Zr3Ta3Ga4 (Amm2), +0.8% biaxial strain in the (001) plane by PET-OMat-S (machine-learned potential) -> volume 18 Å³/atom
W2SSe3 (P-3m1), at 0.5 GPa by PET-OMat-S+D3(BJ) (machine-learned potential) -> volume 19 Å³/atom
orthorhombic Au4In3Sn (Pmm2), (010)-plane biaxial strain: -1.5% by DFT-PBE -> volume 22 Å³/atom
Ga4TeSe2S (P3m1), -1.5% biaxial strain in the (0001) plane by DFT (LDA) -> volume 24 Å³/atom
monoclinic Ta2Nb4C3 (C2/m), ordered C2/m structure with 50% unlike-atom pairs by DFT-PBE -> volume 14 Å³/atom
orthorhombic TaNb3C4 (Pmmm) by DFT-PBE -> volume 11 Å³/atom
Y3Pd4 (R-3), +1.5% uniaxial strain along [0001] by DFT (LDA) -> volume 19 Å³/atom
rhombohedral Ti2CN (R-3m) by DFT (LDA) -> volume 9 Å³/atom
rhombohedral Zr3CN (R-3), under uniaxial strain of +0.8% in the [0001] direction by DFT (r2SCAN) -> volume 15 Å³/atom
tetragonal Zn3Sb2 (P42/nmc) by DFT (LDA) -> volume 23 Å³/atom
rhombohedral ReCl6 (R-3), under uniaxial strain of -1% in the [0001] direction by DFT (LDA) (remark: doubtful) -> volume 21 Å³/atom
M'-YTaO4 (P2/c), at p = 15 GPa by DFT-PBE -> volume 12 Å³/atom [observed: YTaO4 (P2/c) at ambient pressure: volume = 12.21 Å³/atom (diffraction)]
cubic Ba2CaMoO6 (Fm-3m), (001)-plane biaxial strain: -1.5% by DFT-PBE -> volume 15 Å³/atom [observed: unstrained Ba2CaMoO6 (Fm-3m): volume = 14.71 Å³/atom (diffraction)]
monoclinic HfO2, (100)-plane biaxial strain: +3% by DFT-PBE -> volume 12 Å³/atom [observed: unstrained HfO2 (P21/c): volume = 11.53 Å³/atom (diffraction)]
VHfCN (R3m) by DFT-PBEsol -> volume 10 Å³/atom
ZnSe (P4/nmm) by PBE+D3(BJ) -> volume 21 Å³/atom [observed: ZnSe (F-43m): volume = 22.76 Å³/atom (diffraction)]
monoclinic Ag2CO3 (C2/m) by DFT (r2SCAN) -> volume 13 Å³/atom [observed: Ag2CO3 (P21/m): volume = 12.57 Å³/atom (diffraction)]
orthorhombic HfW7N8 (Cmmm) by DFT-PBEsol -> volume 10 Å³/atom
Ta3TiC4 (Cmmm) by PET-MAD-S 1.6 (machine-learned potential) -> volume 11 Å³/atom
Ru3Co5 (Pmm2), +1.5% biaxial strain in the (010) plane by DFT (LDA) -> volume 11 Å³/atom
monoclinic Co2ZnO3 (C2/m), spin-polarized, FM by DFT-PBE -> volume 10 Å³/atom
trigonal InGa3Se2S2 (P3m1), under uniaxial strain of +3% in the [1-100] direction by MACE-MPA-0+D3(BJ) (machine-learned potential) -> volume 25 Å³/atom
HfZrN2 (P-6m2) by PET-MAD-S 1.6 (machine-learned potential) -> volume 12 Å³/atom
orthorhombic Ga2Al2P3As (Amm2), under uniaxial strain of +1.2% in the [010] direction by DFT (LDA) -> volume 21 Å³/atom